Computed values

| Compound | Space group | Method | Result | experimental value |
|---|---|---|---|---|
| Tl2(SeO3)3 | P21/c | r2SCAN+rVV10 shifted to the HSE06 gap | n$_∞$ 2.02; high-frequency dielectric constant 4.07; refractive index at 589 nm 2.09; long-wavelength Δn 0.101; optical anisotropy Δn (589 nm) 0.106; Abbe number V$_d$ 19 | - |
| Cu$_2$SiS$_3$ | Fdd2, No. 43 | DFT-HSE06 | calculated E$_g$ (direct) 2.15 eV; calculated band gap including spin-orbit coupling 2.14 eV | Cu2SiS3 (Cc): band gap = 2.56 eV (powder) |